Calculated properties

With MACE-MPA-0 (machine-learned potential), we obtain for cadmium manganese zinc selenide (CdMn$_{2}$ZnSe$_{4}$) (Pm) (+3% biaxial strain in (100), no Poisson relaxation) an E(ε) − E(0) of 14.71 meV atom⁻¹ and a mean in-plane stress (negative in compression) of 2.829 GPa. Calculations on ordered Ge$_{0.5}$Si$_{0.5}$O$_{2}$ (Ima2) with revTPSS (remark: doubtful: it includes the strain energy of another functional's geometry) yield a ΔH$_{f}$ of -2.11 eV per atom. With r²SCAN, we obtain for monoclinic sodium nickel oxide (under biaxial strain of -2.4% in the (001) plane) a mean atomic volume of 9.4 A^3/atom. Experimentally, unstrained NaNiO2 (C2/m) has a volume of 9.98 Å³/atom (diffraction). With PBEsol, we obtain for sodium tungstate (Na$_{2}$WO$_{4}$) (Fd-3m) a mean atomic volume of 13.6 A^3/atom. In the lab, it shows a volume of 13.59 Å³/atom (298 K, diffraction). Calculations on ordered CdS$_{0.5}$Se$_{0.5}$ (R-3m) with LDA yield a bulk elastic modulus of 81 GPa. With RPBE, we obtain for PbSb2O6-type strontium metaantimonate a mean atomic volume of 16.0 A^3/atom. Measurements on it find a volume of 14.35 Å³/atom (294 K, diffraction). With LDA (VWN), we obtain for zinc tin oxide (ZnSnO$_{2}$) (P4mm) (remark: doubtful) a conduction-band effective mass of 0.33 m₀. Calculations on ordered Cd$_{0.5}$Zn$_{0.5}$Te (P3m1) (under biaxial strain of +1% in the (0001) plane) with PBE yield a hole effective mass m$_{h}$* harmonically averaged over directions of 0.177 m₀, an E(ε) − E(0) of 1.360 meV atom⁻¹ and a mean in-plane stress (negative in compression) of 0.732 GPa. Calculations on h-MgO (P63/mmc) (at 4 GPa) with PBEsol yield a cell parameter a of 3.459 Å, a c-axis length of 4.158 Å, a mass density of 3.107 g cm⁻³, an average nearest-neighbor distance of 1.997 Å, a shortest O–neighbor distance in the first coordination shell of 1.997 Å and a maximum distance from O to its first-shell neighbors of 2.079 Å. Experiment gives MgO (magnesia, Fm-3m) at ambient pressure a density of 3.58 g/cm³. With r²SCAN0, we obtain for HfSnSi2O8 (I-4m2) a calculated min. direct gap of 5.487 eV. With PBEsol, we obtain for cobalt(II) oxide (CoO) (I-4m2) a magnetization M of 0.00 μB/atom. Calculations on TiW$_{4}$ intermetallic (C2/m) (-2.25% axial strain in the [010] direction) with PBE yield a cell parameter a of 13.13 Å, a cell length b of 4.387 Å, a c-axis length of 2.799 Å, a mass density of 16.30 g cm⁻³, an average nearest-neighbor distance of 2.701 Å and a shortest Ti–neighbor distance in the first coordination shell of 2.725 Å. Calculations on ScTaFe$_{3}$Pt$_{3}$ intermetallic (P-4m2) (under biaxial strain of +2% in the (001) plane) with PBE yield a cell parameter a of 3.925 Å, a c-axis length of 7.759 Å, a mass density of 13.60 g cm⁻³, an average nearest-neighbor distance of 2.698 Å, a shortest Sc–neighbor distance in the first coordination shell of 2.775 Å and a maximum distance from Sc to its first-shell neighbors of 2.865 Å. With LDA (VWN), we obtain for scandium indium gallium nitride (Sc$_{2}$InGaN$_{4}$) (Pmmm) (remark: doubtful: it includes the strain energy of another functional's geometry) a configurational energy (Pmm2 ordering taken as zero) of 12.90 meV atom⁻¹. With PW91, we obtain for Ru5Cu2Al3 (P2/m) a mean atomic volume of 13.4 A^3/atom. Calculations on silver indium antimonide (Ag$_{5}$In$_{3}$Sb$_{4}$) (Pmm2) (under +5.4% shear between [001] and [010]) with PBEsol yield an E(ε) − E(0) of 2.754 meV atom⁻¹ and a shearing stress of 0.476 GPa.